LAK predicts that tetragonal AlIn$_2$N$_4$Sc (I-4, no. 82) has an electron effective mass m* of 0.34 m_0.
PBEsol gives hexagonal AcN (P6$_3$mc, no. 186) (biaxially strained by +1.5% in the (0001) plane, cell otherwise fixed) a lowest Γ-point phonon frequency excluding acoustic modes (imaginary reported as negative) of 65.52 cm⁻¹.
GW (G₀W₀@PBE) gives SrTiO3 (R3m) a calculated electronic band gap of 3.4 eV. Measurements on SrTiO3 (Pm-3m) find a band gap of 3.2 eV (powder, photoelectrochemical photocurrent spectrum).
TPSS gives cubic GeO$_3$Ti (remark: doubtful: it includes the strain energy of another functional's geometry) an enthalpy of formation of -2.1 eV atom⁻¹.
AM05 gives tetragonal InNaO$_8$Re$_2$ (I-4, no. 82) (remark: doubtful) an electron effective mass m* of 2.30 m_0.
r²SCAN gives T1-phase NaNbO$_3$ a cell parameter a of 7.714 Å, a unit-cell parameter b of 7.802 Å, a unit cell dimension c of 7.815 Å, a crystal density of 4.629 g/cm^3, a ⟨d$_{NN}$⟩ of 2.074 Å and a smallest separation between any niobium atom and another atom of 1.981 Å. Experimentally, NaNbO3 (orthorhombic, Pbcm) has a density of 4.55 g/cm³.
PBEsol predicts that KNbO3 (Pm-3m) (+2.4% uniaxial strain along [111]) has a cell parameter a of 4.001 Å, a crystal density of 4.671 g/cm^3, a ⟨d$_{NN}$⟩ of 2.160 Å, a smallest first-neighbour distance of niobium of 2.000 Å, a longest center-to-vertex distance in the Nb coordination polyhedron of 2.000 Å and an avg. transverse strain ε$_T$ of -0.672 %. In the lab, unstrained KNbO3 (cubic perovskite, Pm-3m) shows a = 4.021 Å and a density of 4.634 g/cm³ (calculated from crystal structure).
rVV10 gives trigonal C$_3$Ge$_2$NbSi$_4$ (P3m1, no. 156) a density of states N(E) averaged over approximately E$_F$ ± 0.2 eV of 0.312 states/eV per atom.
PBE predicts that a sheet of S$_2$W has a mean 2D Young's modulus of 138.5 N/m.
PBEsol predicts that tetragonal AsNa$_3$S$_4$ (P-42$_1$c, no. 114) (remark: doubtful: it includes the strain energy of another functional's geometry) has an enthalpy of formation of -0.8 eV atom⁻¹.
r²SCAN predicts that orthorhombic AgMnO$_3$Rb (Pna2$_1$, no. 33) has a largest local spin magnetic moment μ$_{spin}$ of 2.910 μB.
AM05 predicts that cubic Ag$_3$Pt (Pm-3m, no. 221) has a ⟨v$_F$⟩ of 8.442 10⁵ m/s.
PET-OMat-S (machine-learned potential) predicts that trigonal Ag$_3$In (P-3m1, no. 164) ((0001) biaxial strain, ε = -2.4%) has a lowest Γ-point phonon frequency excluding acoustic modes (imaginary reported as negative) of 48.60 cm⁻¹.
PBE+D3(BJ) gives cubic Al$_3$Cu (Pm-3m, no. 221) a density of states N(E) averaged over approximately E$_F$ ± 0.2 eV of 0.351 states/eV per atom and an energy per atom referenced to the P-3m1 structure of -8.05 meV atom⁻¹.
PBEsol predicts that Au2Pb (Fd-3m) (+1.6% biaxial strain in the (001) plane, other dimensions held) (remark: without LO-TO splitting) has a highest Γ-point phonon frequency of 171 cm⁻¹.
LDA predicts that a sheet of MoReSe4 (+0.5% biaxial strain in its plane) has a ⟨d$_{NN}$⟩ of 2.485 Å, a vertical height h between the lowest and highest atoms of 3.551 Å, a smallest first-neighbour distance of selenium of 2.465 Å and a longest center-to-vertex distance in the Se coordination polyhedron of 2.560 Å.